Simulation summary

## SnGe₃Se₃Te [Pm, #6]
GLLB-SC results
theoretical band-gap energy: 0.80 eV

## Ga₃N₃H₂, nanosheet
HSE06@PBE results
theoretical band-gap energy: 1.75 eV

## zinc-blende AlP [F-43m]
LDA results
theoretical band-gap energy: 1.50 eV
lab value: band gap 2.43 eV (zinc blende, 298 K)

## ordered AlSe₀.₂₅S₀.₇₅ [P6̄m2, #187]
RPBE+D3 results
theoretical band-gap energy: 1.38 eV

## Ti₂Nb₂CN₃ [Cmmm, #65], -0.75% uniaxial strain along [001]
PBE results
theoretical band-gap energy: 0.00 eV

## Ni₃FeMn₂ [Pmmm, #47], +6.75% shear strain between [010] and [100]
RPBE results
theoretical band-gap energy: 0.00 eV

## ordered Sn₀.₃₇₅Si₀.₆₂₅ [P4̄3m, #215], at 2 GPa
PBEsol results
theoretical band-gap energy: 0.49 eV

## ordered Ga₀.₇₅Al₀.₂₅N [P3m1, #156], -1% uniaxial strain along [0001]
GW (G₀W₀@PBE) results
theoretical band-gap energy: 3.46 eV
lab value: Ga0.75Al0.25N (alloy, P63mc): band gap 3.95 eV (film, 106 nm, 300 K, spectroscopic ellipsometry)

## ordered GaP₀.₂As₀.₈ [R3m, #160], +0.5% biaxial strain in the (0001) plane
TPSS results
theoretical band-gap energy: 0.77 eV
lab value: GaP0.2As0.8 (alloy, F-43m): band gap 1.67 eV (polycrystal, 1e+17 carriers per cm³, 300 K, direct, electroreflectance)

## InBi₈LiTe₁₄ [P2/m, #10]
r²SCAN+rVV10 results
theoretical band-gap energy: 0.00 eV

## vacancy-ordered double perovskite potassium hexabromoplatinate(IV)
GW (G₀W₀@PBE) results
theoretical band-gap energy: 2.56 eV

## Al₂Cu₃ [C2/m, #12], +1.5% biaxial strain in the (001) plane, other dimensions held
RPBE results
theoretical band-gap energy: 0.00 eV
lab value: unstrained Al2Cu3 (δ): band gap 0 eV (metallic, no gap)

## AlIn₂YO₆ [R3, #146]
HSE06@PBE results
theoretical band-gap energy: 3.88 eV

## Sn₃CGe₂ [P3m1, #156]
PBE results
theoretical band-gap energy: 0.00 eV

## AsAlO₃ [R3m, #160], at 1.5 GPa
HSE06@PBE results
theoretical band-gap energy: 5.43 eV

## ordered Sn₀.₁₂₅Si₀.₈₇₅C [P3m1, #156], +4.5% shear strain between [0001] and [1-100]
PBE results
theoretical band-gap energy: 0.73 eV

## ordered Sr₀.₅Ca₀.₅F₂ [P4/mmm, #123]
PBE results
theoretical band-gap energy: 6.76 eV

## PTaF8 [Cmmm], on the lattice of AsTaF8
PBE0@PBE results
theoretical band-gap energy: 4.62 eV

## GaSr₂SbO₆ [I4/m, #87]
PBE results
theoretical band-gap energy: 1.28 eV
lab value: band gap 3.52 eV (powder, 295 K, diffuse reflectance)

## Sn₃HfS₄Se₄, nanosheet
revPBE results
theoretical band-gap energy: 0.36 eV

## Zn₂AsI [R3m, #160], +1% biaxial strain in the (0001) plane
HSE06@PBE results
theoretical band-gap energy: 1.18 eV

## Sn₃CaBa₂O₉ [P3̄m1, #164], on the lattice of Ba2CaTi3O9
r²SCAN results
theoretical band-gap energy: 3.41 eV

## YScAlN3 [P3m1], +1% biaxial strain in the (0001) plane
GW (G₀W₀@PBE) results
theoretical band-gap energy: 1.08 eV

## NiFe₅ [Cmmm, #65], +0.75% biaxial strain in the (001) plane
PBE results
theoretical band-gap energy: 0.00 eV

## Al₂InN₃ [Cmc2₁, #36]
HSE06@PBE results
theoretical band-gap energy: 2.66 eV

## SnGe₂SiO₈ [Pmmm, #47]
PBEsol results
theoretical band-gap energy: 1.68 eV

## La3AgSiS7 [P63], -1.5% biaxial strain in the (0001) plane, other dimensions held
HSE06 results
theoretical band-gap energy: 2.93 eV

## Al₃ScB₂N₆ [P3m1, #156]
GW (G₀W₀@PBE) results
theoretical band-gap energy: 3.92 eV

## ZrNb₃N₄ [C2/m, #12], on the lattice of Hf3ZrN4
r²SCAN results
theoretical band-gap energy: 0.00 eV

## Be₂KBO₃F₂ [R32, #155], +0.8% uniaxial strain along [11-20]
PBEsol results
theoretical band-gap energy: 6.17 eV
lab value: unstrained Be2KBO3F2 (R32): optical gap 9.7 eV (7 K, lowest)

## Nb₂TiHfN₄ [P2/m, #10], -0.5% uniaxial strain along [001]
LAK results
theoretical band-gap energy: 0.00 eV

## lithium hydrosulfide (LiHS) [Pmc2₁, #26]
HSE06@PBE results
theoretical band-gap energy: 4.59 eV